Calculated properties

When lead at the aluminum position (PbAl) in Ag₂AlBO₄ (space group I-4) (1-in-4 replacement) is calculated with vdW-DF2, the theoretical largest eigenvalue gap in the neighborhood of the Fermi level is 1.109 eV and the theoretical energy of the lowest unoccupied state relative to the highest occupied state is 0.000 eV.
We ran r²SCAN+rVV10 on selenium at the bromine position (SeBr) in demicheleite-(Br) (bismuth thiobromide) (1-in-8 replacement) and found that its theoretical largest eigenvalue gap in the neighborhood of the Fermi level is 1.227 eV and its theoretical energy of the lowest unoccupied state relative to the highest occupied state is 0.648 eV. When undoped BiSBr (Pnma) is measured, the band gap is 1.95 eV (experimental value quoted from Springer Materials).
When a neutral gallium antisite on the phosphorus site (GaP) in Ga₃NP₂ (space group Imm2) (30-atom supercell) is calculated with HSE06, the theoretical largest eigenvalue gap in the neighborhood of the Fermi level is 0.835 eV and the theoretical energy of the lowest unoccupied state relative to the highest occupied state is 0.835 eV.
We ran HSE06 on a neutral missing yttrium atom (VY) in YAlN₂ (space group P-4m2) (32-atom supercell) and found that its theoretical largest eigenvalue gap in the neighborhood of the Fermi level is 0.651 eV, its theoretical energy of the lowest unoccupied state relative to the highest occupied state is 0.651 eV, its M_tot per cell is 3 Bohr magnetons and its largest local spin magnetic moment μ_spin is 0.559 Bohr magnetons.
We ran HSE06 on InGa2Al2N5 (space group Imm2) and found that its theoretical largest eigenvalue gap in the neighborhood of the Fermi level is 3.025 eV and its theoretical energy of the lowest unoccupied state relative to the highest occupied state is 3.025 eV.
When neutral interstitial krypton (Krᵢ) in Bi₂InSe₄I (space group C2/m) (24-atom supercell) is calculated with PBEsol, the theoretical largest eigenvalue gap in the neighborhood of the Fermi level is 0.745 eV and the theoretical energy of the lowest unoccupied state relative to the highest occupied state is 0.745 eV.
We ran r2SCAN on gallium at the indium position (GaIn) in In₂SnO₅ (space group Cmcm) (1-in-8 replacement) and found that its theoretical largest eigenvalue gap in the neighborhood of the Fermi level is 2.071 eV and its theoretical energy of the lowest unoccupied state relative to the highest occupied state is 2.071 eV.
When a neutral missing phosphorus atom (VP) (site 2 of 2) in Al₅P₃As₂ (space group C2) (30-atom supercell) is calculated with GW (G0W0 from r²SCAN), the theoretical largest eigenvalue gap in the neighborhood of the Fermi level is 0.827 eV and the theoretical energy of the lowest unoccupied state relative to the highest occupied state is 0.728 eV.
When Ca₃BSbO₃ (space group P6₃/mmc) is calculated with PBEsol+D3(BJ), the theoretical largest eigenvalue gap in the neighborhood of the Fermi level is 2.103 eV and the theoretical energy of the lowest unoccupied state relative to the highest occupied state is 2.103 eV.
We ran HSE06 on a neutral Na vacancy in NaSO2Br (space group P21/m) (30-atom cell) and found that its theoretical largest eigenvalue gap in the neighborhood of the Fermi level is 2.600 eV and its theoretical energy of the lowest unoccupied state relative to the highest occupied state is 0.000 eV.
When tellurium at the antimony position (TeSb) (site 6 of 8) in In₂Ga₃Al₃Sb₈ (space group P1) (1-in-16 replacement) is calculated with r2SCAN, the theoretical largest eigenvalue gap in the neighborhood of the Fermi level is 0.416 eV and the theoretical energy of the lowest unoccupied state relative to the highest occupied state is 0.000 eV.
We ran HSE06 on 6H-zinc monosulfide and found that its theoretical largest eigenvalue gap in the neighborhood of the Fermi level is 3.425 eV and its theoretical energy of the lowest unoccupied state relative to the highest occupied state is 3.425 eV. When it is measured, the band gap is 3.84 eV (6H).